First-principles data

Sm<sub>5</sub>Ga<sub>2</sub>Bi in I4/mcm by r2SCAN meta-GGA (remark: 4f moments left out) => net magnetic moment μ 0.10 Bohr magnetons per atom
Tl8Ti8W7SeO40F8 in C2, (11-1) surface by r2SCAN meta-GGA => surface energy γ 0.48 J m-2
CO2 in Cmce by r2SCAN+rVV10 => enthalpy of formation -1.38 eV per atom
half-Heusler MgCuSn by r2SCAN meta-GGA => mean atomic volume 19.6 Å^3/atom; vs measured: volume = 20.09 Å³/atom (diffraction)
Zr<sub>15</sub>Fe<sub>16</sub>Co<sub>16</sub> in Imm2, non-spin-polarized by r2SCAN meta-GGA => mean atomic volume 13.6 Å^3/atom
Y<sub>4</sub>C<sub>7</sub> in P2<sub>1</sub>/c, B<sub>i</sub> center by r2SCAN meta-GGA (remark: may include the filling of a band) => binding energy (BE) of one additional B atom -1.31 eV
Ca2Cd3Se5 in I-4m2 by r2SCAN+rVV10 => degree of elongation of the equilibrium particle shape 1, particle flatness (Wulff model) 1.06, relative area of the most exposed facet family in the Wulff construction 64 %, area-weighted mean surface energy from the Wulff construction 0.50 J m-2, formation energy ΔE<sub>f</sub> for a 5 nm crystallite -1.080 eV per atom, sphericity of the Wulff shape 0.91
defect spinel Zn<sub>2</sub>Ti<sub>3</sub>O<sub>8</sub>, N<sub>O</sub> center by the study of a defect (r2SCAN, against HSE06's band edges) => defect formation energy at mid-gap on the lowest-energy site under the most favorable growth conditions 2.20 eV
Ni<sub>9</sub>Ge<sub>4</sub>B<sub>2</sub> in I-42m by r2SCAN meta-GGA => enthalpy of formation -0.28 eV per atom
Ge<sub>2</sub>TcSi<sub>21</sub>O<sub>48</sub> in P1 by r2SCAN meta-GGA => shear modulus G 37 GPa, Young's modulus 85 GPa
In<sub>5</sub>SnSb<sub>3</sub>Te in P1 by r2SCANh => enthalpy of formation -0.27 eV per atom
Sr7Os4O19 in C2/m by r2SCAN meta-GGA => calculated density 7.13 g cm⁻³, E<sub>compound</sub> − E<sub>competing</sub> phases -6 meV/atom, cohesive energy per atom 5.49 eV per atom, density of states at the Fermi energy 0.28 per eV per atom